Calculated properties

InGa2TeSSe in Cm, #8 was studied in MACE-MPA-0+D3(BJ) (machine-learned potential), where its atomic volume equals 27 Å3/atom. Within DFT-HSE06, KBiSeTe in R3m, #160 is found to have an atomic volume of 34 Å3/atom. Within HISS, MgCdSn2As4 in I-4, #82 is found to have an atomic volume of 28 Å3/atom. ScNi2Pb in Fm-3m, #225 was studied in r²SCAN+rVV10, where its atomic volume equals 16 Å3/atom. Within r²SCAN+D4, wurtz-stannite Ag2CdSiS4 ((010) biaxial strain, ε = +0.8%) is found to have an atomic volume of 22 Å3/atom. SiH3Br in Cmc2_1, #36 (at 4 GPa) was studied in MACE-MPA-0+D3(BJ) (machine-learned potential), where its atomic volume equals 14 Å3/atom. Au6SnSb in Fm-3m, #225 was studied in DFT-PBEsol, where its atomic volume equals 19 Å3/atom. lonsdaleite (C) in P63/mmc was studied in vdW-DF2, where its atomic volume equals 6 Å3/atom. Measurements on it find a volume of 5.56 Å³/atom (diffraction). Within MACE-MPA-0 (machine-learned potential), LaY2LuO6 in P3m1, #156 ((0001) biaxial strain, ε = -0.5%) is found to have an atomic volume of 14 Å3/atom. Within SevenNet-0 (machine-learned potential), CsCd2GaSe4 in I-42m is found to have an atomic volume of 31 Å3/atom. Ba2NF in R-3m, #166 (at 4 GPa) was studied in BEEF-vdW, where its atomic volume equals 22 Å3/atom. Within GFN1-xTB (tight binding), cubic BAs in F-43m, #216 (at 12 GPa) is found to have an atomic volume of 12 Å3/atom. When BAs (F-43m) at ambient pressure is measured, the volume is 13.63 Å³/atom (diffraction). MgCdZn2S4 in R3m, #160 (uniaxially strained by -2.4% along [11-20]) was studied in DFT-PBEsol, where its atomic volume equals 21 Å3/atom. Ni6In2C in Fm-3m, #225 was studied in MS-PBEl, where its atomic volume equals 12 Å3/atom. Within PET-OMAD-S (machine-learned potential), Sc3Au2Zn3 in P-62m, #189 is found to have an atomic volume of 18 Å3/atom. Within DFT-r2SCAN, Mg2NbPd3 in P4/mmm is found to have an atomic volume of 16 Å3/atom. Within rVV10, orthorhombic Sb2Se3 in Pnma is found to have an atomic volume of 29 Å3/atom. Experimentally, Sb2Se3 (Pnma) has a volume of 27.09 Å³/atom (diffraction). Within DFT-r2SCAN, Mg2Ti2Zr in I4/mmm, #139 is found to have an atomic volume of 20 Å3/atom. Within DFT-r2SCAN, La2Mn2O3Te2 in I4/mmm, #139 is found to have an atomic volume of 20 Å3/atom. Within DFT-HSE06, InGa2Al3Sb6 in P3m1, #156 ((11-20) biaxial strain, ε = -2%) is found to have an atomic volume of 29 Å3/atom. AgCuGa4 in P4/mmm, #123 was studied in DFT-PBEsol, where its atomic volume equals 17 Å3/atom. Within DFT-PBEsol, Ga2Al3N3P2 in R3m, #160 (at 5 GPa) is found to have an atomic volume of 14 Å3/atom. Within DFT-r2SCAN, Li2GaVO4 in I-4, #82 is found to have an atomic volume of 11 Å3/atom. CaIrAl4Si2 in P4/mmm was studied in DFT-HSE06, where its atomic volume equals 18 Å3/atom.